Benchmark for MgP4 (P21/c)

Density: calculated: HSEsol 2.56 g/cm³; HSE06 hybrid DFT 2.524 g/cm³; r2SCAN+rVV10 2.52 g/cm³; DFT (PBE) 2.46 g/cm³; r2SCAN meta-GGA 2.49 g/cm³; LAK 2.46 g/cm³; r2SCANh 2.51 g/cm³ | experiment: 2.56 g/cm³ (CdP4 type, powder, directly measured density)
Volume: calculated: LAK 20.02 Å³/atom; PET-OMAD-S (machine-learned potential) 19.28 Å³/atom; DFT (PBEsol) 19.3 Å³/atom; DFT (PBE) 19.99 Å³/atom; HSEsol 19.2 Å³/atom; HSE06 hybrid DFT 19.5 Å³/atom; r2SCAN meta-GGA 19.73 Å³/atom; PBEsol+D3 19 Å³/atom; r2SCAN+rVV10 19.52 Å³/atom; AM05 19.41 Å³/atom; PET-MAD-S 1.6 (machine-learned potential) 19.78 Å³/atom; PET-MAD-S 1.6+D3(BJ) (machine-learned potential) 19.34 Å³/atom; BEEF-vdW 19.96 Å³/atom; WC 19.37 Å³/atom | experiment: 19.46 Å³/atom (diffraction)